Zn2CdPAs [#99]
functional: DFT (PBE)
energy of formation: -0.01 eV/atom

Ru3ThSi2 [#191], +3% biaxial strain in (11-20), no Poisson relaxation
functional: DFT (PBEsol)
density of states within about 0.2 eV of the Fermi level: 0.755 states/eV per atom
energy relative to the unstrained cell: 41.77 meV/atom
mean in-plane stress, positive in tension: 12.73 GPa

sulvanite VCu3S4
functional: hybrid DFT (HSE06)
calculated smallest direct gap: 2.397 eV

Ce2SbBi [#166]
functional: PET-OMat-S (machine-learned potential)
remark: without LO-TO splitting
top optical phonon: 122 cm-1

tetragonal GeO2
functional: hybrid DFT (HSE06)
calculated smallest direct gap: 3.535 eV
experiment: optical gap 5.35 eV (rutile, direct-allowed transition)

ZnPbSSe [#156]
functional: PET-MAD-S 1.6 (machine-learned potential)
remark: without LO-TO splitting
top optical phonon: 307 cm-1

SnSi2Ge3 [#44]
functional: GFN1-xTB (tight binding)
volume: 24.4 Å³/atom

CuAgS [#63]
functional: PBE+D3(BJ)
volume: 17.5 Å³/atom
experiment: volume 18.00 Å³/atom (diffraction)